Simulation summary

| compound | space group | system | method | remark | result | experiment |
|---|---|---|---|---|---|---|
| ScAlN2 | P-4m2, no. 115 | -2.4% biaxial strain parallel to (001) | GW (G₀W₀@PBE) | doubtful: the pseudopotential, basis or grid may have caused an error | calculated smallest direct gap 4.247 eV | - |
| CuAu-ordered GaAlN2 | P-4m2 | +0.8% biaxial strain in the (001) plane | PBEsol | - | lattice constant a 3.167 Å; lattice constant c 4.384 Å; density 4.709 g/cm³; mean distance to the nearest neighbour 1.913 Å; shortest distance from Ga to its first shell of neighbours 1.953 Å; longest distance from Ga to its first shell of neighbours 1.953 Å | - |
| ZnGeN2 | R-3m, no. 166 | - | PET-OMat-S (machine-learned potential) | - | shear modulus (Hill average) 68.61 GPa; Young's modulus (Hill average) 184.0 GPa; elastic constant C11 406.6 GPa; elastic constant C12 113.2 GPa; elastic constant C13 77.46 GPa; elastic constant C33 390.7 GPa | - |
| φ-AgIn2 | I4/mcm | at 1 GPa | PBEsol | - | resistivity times mean free path, ρλ (along c) 9.776 10⁻¹⁶ Ω m² | - |
| rutile SnO2 | - | - | LDA | - | mean electron effective mass 0.19 electron masses | electron mass 0.3 m_e (density-of-states) |
| RbLaSe2 | R-3m, no. 166 | - | LAK | - | volume 35 Å³ per atom | volume 33.60 Å³/atom (153 K, diffraction) |
| Zr2HfC3 | I4/mmm, no. 139 | - | LDA | - | density of states within about 0.2 eV of the Fermi level 0.142 states/eV per atom | - |
| MgAl2O4 spinel | Fd-3m, no. 227 | 4.5 GPa | PET-OMAD-S (machine-learned potential) | - | mean lattice thermal conductivity at 300 K 34.80 W/(m K); mean lattice thermal conductivity at 300 K with a single isotope of each element 35.28 W/(m K) | MgAl2O4 (spinel, Fd-3m) at ambient pressure: thermal conductivity 0.15 W/(cm K) (single crystal, 298 K) |
| cubic BAs | F-43m | +4.5% uniaxial strain along [111], other dimensions held | SCAN | - | hole mass (harmonic mean over directions) 0.241 m_e; energy relative to the unstrained cell 28.10 meV/atom; uniaxial stress, positive in tension 14.08 GPa | - |
| SnCu2Sb | P-6m2, no. 187 | - | PBE | - | calculated band gap 0.0 eV | - |
| ZnSe | P63/mmc, no. 194 | - | r²SCAN | - | volume 19 Å³ per atom | ZnSe (F-43m): volume 22.76 Å³/atom (diffraction) |
| cubic antiperovskite Ca3NSb | - | - | PBE+D4 | - | volume 23 Å³ per atom | volume 22.87 Å³/atom (diffraction) |
| B2 MgLa | Pm-3m | +2% uniaxial strain along [001] | r²SCAN | - | density of states within about 0.2 eV of the Fermi level 1.021 states/eV per atom; mean Fermi velocity 3.460 10⁵ m/s; Drude plasma energy (mean over directions) 3.582 eV; Drude plasma energy (in the basal plane) 3.519 eV; Drude plasma energy (along c) 3.705 eV; resistivity times mean free path, ρλ (mean over directions) 15.68 10⁻¹⁶ Ω m² | - |
| ZrSiC2 | P3m1, no. 156 | uniaxial strain ∥ [11-20]: +1.2% | HSE06@PBE | - | calculated band gap 1.7 eV | - |
| VZrC2 | P-6m2 | - | r²SCAN | - | elastic constant C13 88.37 GPa; elastic constant C33 521.3 GPa; elastic constant C44 136.9 GPa; Drude plasma energy (mean over directions) 3.573 eV; Drude plasma energy (in the basal plane) 2.606 eV; Drude plasma energy (along c) 4.972 eV | - |
| BaMg2P2 | P-3m1, no. 164 | - | SCAN | - | calculated smallest direct gap 2.138 eV | - |
| MgZnO2 | P3m1 | -1.5% biaxial strain in the (0001) plane | LDA | - | volume 11 Å³ per atom | - |
| zinc-blende BP | F-43m, no. 216 | under biaxial strain of +1.5% in the (110) plane, other dimensions fixed | PBE | - | mean electron effective mass 0.32 electron masses | unstrained BP (zincblende, F-43m): electron mass 0.67 m_e (300 K) |
| InGaSbP3 | P3m1, no. 156 | constrained to the InGaAlP3 lattice | rev-vdW-DF2 | - | density of states within about 0.2 eV of the Fermi level 0.520 states/eV per atom | - |
| alpha-Mg | - | +1% biaxial strain parallel to (0001) | EAM (force field) | without LO-TO splitting | highest zone-center phonon frequency 255 cm⁻¹ | unstrained Mg (hcp, P63/mmc): highest zone-centre phonon 7.23 THz (290 K, Γ3+ mode, from force-constant fit to measured phonon data) |
| Ge5Si | I-4m2, no. 119 | - | PBEsol | - | shear modulus (Hill average) 51.94 GPa; Young's modulus (Hill average) 125.7 GPa; elastic constant C11 149.9 GPa; elastic constant C12 21.11 GPa; elastic constant C13 46.57 GPa | - |
| zinc-blende GaSb | F-43m, no. 216 | uniaxial strain ∥ [111]: +2.25% | PBEsol | - | shear modulus (Hill average) 30.12 GPa; Young's modulus (Hill average) 74.90 GPa; energy relative to the unstrained cell 3.788 meV/atom; uniaxial stress, positive in tension 2.033 GPa; Poisson's ratio (Hill average) 0.243; longitudinal speed of sound in a polycrystal 4.016 km/s | unstrained GaSb (F-43m): shear modulus 34.2 GPa (isotropic average of measured elastic constants), longitudinal speed of sound 4.3 km/s; unstrained GaSb (zincblende, F-43m): Young's modulus 88 GPa (isotropic polycrystal average), Poisson's ratio 0.31 |
| GaBPSb | P3m1 | - | PET-MAD-S 1.6 (machine-learned potential) | without LO-TO splitting | highest zone-center phonon frequency 671 cm⁻¹ | - |
| CV2 | P-3m1, no. 164 | - | PBE | - | density of states within about 0.2 eV of the Fermi level 0.533 states/eV per atom; mean Fermi velocity 2.168 10⁵ m/s | - |
| LaB6 | Pm-3m, no. 221 | 2.5 GPa | PET-OMat-S (machine-learned potential) | - | volume 10 Å³ per atom | LaB6 (Pm-3m) at ambient pressure: volume 10.26 Å³/atom (diffraction) |
| hexagonal Li3P | P63/mmc, no. 194 | +2% biaxial strain parallel to (0001) | PBEsol | - | lattice constant a 4.285 Å; lattice constant c 7.496 Å; density 1.443 g/cm³; mean distance to the nearest neighbour 2.486 Å; shortest distance from P to its first shell of neighbours 2.474 Å; longest distance from P to its first shell of neighbours 2.772 Å | unstrained Li3P (Na3As type, P63/mmc): a = 4.26, c = 7.58 Å, density 1.43 g/cm³ (298 K) |
| MgPb3S4 | Pm-3m, no. 221 | - | PET-OMAD-S (machine-learned potential) | - | volume 24 Å³ per atom | - |
| MgCu2-type BaRh2 | - | - | LDA | doubtful | net magnetic moment 0.0 μB per atom | - |
| ScCuS2 | P3m1, no. 156 | - | SevenNet-0 (machine-learned potential) | - | formation energy -1.3 eV per atom | - |
| NiAl | R-3m, no. 166 | - | PBEsol | - | volume 12 Å³ per atom | NiAl (Pm-3m): volume 11.96 Å³/atom (diffraction) |
| LiI | P63/mmc, no. 194 | - | HSE06 | - | calculated band gap 5.3 eV | LiI (NaCl structure, Fm-3m): band gap 6.1 eV |
| CdZnSSe | P3m1, no. 156 | - | PET-OMAD-S (machine-learned potential) | without LO-TO splitting | highest zone-center phonon frequency 275 cm⁻¹ | - |